CoLaSb2 in P4/nmm, tetragonal | r2SCAN+rVV10 | equilibrium crystal shape (ECS) elongation: 1 | degree of flatness of the equilibrium particle shape: 1.05 | dominant facet family's share of the equilibrium crystal shape (ECS) area: 43 % | average surface energy of the equilibrium crystal shape: 1.03 J m-2 | formation energy at a particle size of 5 nm: -0.542 eV/atom | sphericity Ψ of the equilibrium particle shape: 0.95
AgCKO3(0 0 1) slab in Ibca, orthorhombic | r²SCAN | ionization potential: 4.6 eV
ordered Zr0.75Ti0.25C(2 0 1) slab in Cmmm, orthorhombic | r²SCAN | γ_surf: 1.7 J m-2
Ba4Ce2O7 in Cmce, orthorhombic | r²SCAN | max. atomic moment: 0.64 μB | saturation magnetization: 0.00 T | energy gain of the FM state over the most stable alternative spin configuration: -2 meV per magnetic atom
HfNbSi(0 0 1) slab in I4/mmm, tetragonal | r²SCAN | electron work function: 3.2 eV
Hf3Pt3Zn2 in P63/mcm, hexagonal | r²SCAN | formation energy of the most stable exchange antisite pair: 0.93 eV
CSc3Si in P4/mbm, tetragonal | r²SCAN | bulk modulus B: 114 GPa
GeSiTi(0 1 0) slab in Cmcm, orthorhombic | r²SCAN | energy of fluorine adsorption with the regularized-restored SCAN (r²SCAN) functional: -0.733 eV
La3Pd2Cu9 in Immm | r²SCAN | atomic volume: 17 Å³/atom
BaTi4O9 in Pmmn | r2SCAN+rVV10 | density: 4.54 g/cm³ | decomposition energy ΔEd (compound minus competing phases): 12 meV per atom | cohesive energy Ec: 6.82 eV/atom [experiment: density 4.55 g/cm³ (orthorhombic)]
Ag3LaS3 in R-3, rhombohedral | HSE06 | calculated band gap: 2.2 eV
Ag2NTa3 in P4132, cubic | r²SCAN | bulk modulus B: 223 GPa
ordered In0.5GaAl0.5O3 in C2/c, monoclinic, sodium in an interstitial position | a hydrogen-like model (on r2SCAN's band mass) (remark: a hydrogen-like estimate) | donor level below the CBM: 0.04 eV | depth of the defect's deepest level from the nearer band edge: 0.04 eV
Sn3Zr5 in P63/mcm, hexagonal | r²SCAN | density: 7.40 g/cm³ | decomposition energy ΔEd (compound minus competing phases): -29 meV per atom | cohesive energy Ec: 5.39 eV/atom | density of states at the Fermi level: 0.48 per eV per atom
Cd2SeS in Pna21, carriers: holes | HSE06 with spin-orbit coupling where it matters, at 300 K | density of states effective mass of holes calculated with the HSE06 hybrid functional: 1.03 m_0
Hf16O48RuZn15 in P1, triclinic | r²SCAN | shear modulus μ: 76 GPa | tensile modulus: 201 GPa
HgCdSbBr in Pmma | r2SCAN+rVV10 | atomic volume: 34 Å³/atom
ordered Cd0.125Zn0.875O(10-10) slab in P3m1, trigonal | the study of adsorption in HSE06 (starting from r2SCAN's structures) | HSE06 adsorption energy of H: -0.45 eV
Lu3Zr4N8 in C2/m | r²SCAN | ΔHf: -1.9 eV/atom
AgZnGaS3 in I-42d, (105) surface | r2SCAN+rVV10 | γ_surf: 0.6 J m-2
KYbSe2 in R-3m, (10-14) surface | r2SCAN+rVV10 | γ_surf: 0.5 J m-2
alpha-Ga4GeO8 | r²SCAN | CB to CB+1 separation ΔE at the CBM k-point: 2.89 eV | minimum VB1–VB2 splitting over states near the VBM: 0.22 eV | mh* along the lightest direction: 3.39 m_0 | maximum eigenvalue of the hole effective-mass tensor: 22.85 m_0 | energy separation between the VBM and the opposite-spin valence band edge: 0.00 eV | energy separation between the highest and second-highest valence bands at the VBM k-point: 0.62 eV
Ni3Si2 in Cmcm, orthorhombic, compare: mixture | LDA against the same mixture relaxed again | formation energy with respect to competing phases (LDA): 4 meV per atom
stannite-type Cu2SiTe4Zn, aluminum in an interstitial position | r2SCAN+rVV10, against HSE06's band edges | depth of the defect's deepest level from the nearer band edge: 0.14 eV
ordered CdSiSb1.5P0.5(1 1 0) slab in C2, monoclinic | r²SCAN (remark: may be polar) | γ_surf: 0.6 J m-2
karrooite (MgTi2O5) in Cmcm | r2SCAN+rVV10 | shear modulus μ: 79 GPa | tensile modulus: 208 GPa [experiment: Young's modulus 241 GPa (polycrystal)]
Fe4ScY in F-43m, cubic | r²SCAN | atomic volume: 16 Å³/atom
Ni5Ge2 in P63cm, interstitial N | r²SCAN | binding energy of an extra nitrogen atom to the host lattice: -1.46 eV | lattice volume expansion due to a single nitrogen interstitial: 8.5 Å3 | difference in total cell magnetic moment (with minus without one interstitial N atom): 0.00 μB
Ba2BiF2 in I4/mmm | r²SCAN | shear modulus μ: 18 GPa | tensile modulus: 46 GPa
BiNaTe2 in I41/amd, tetragonal | r²SCAN | density: 6.23 g/cm³ | cohesive energy Ec: 2.57 eV/atom
CeCs2O3 in Cmc21, orthorhombic | HSE06 | calculated band gap: 4.0 eV
Al3SeS3 in I-43m, (100) surface | r²SCAN (remark: on (100), O next to Al, H to S) | r²SCAN co-adsorption energy of adjacent H2O fragments: 0.09 eV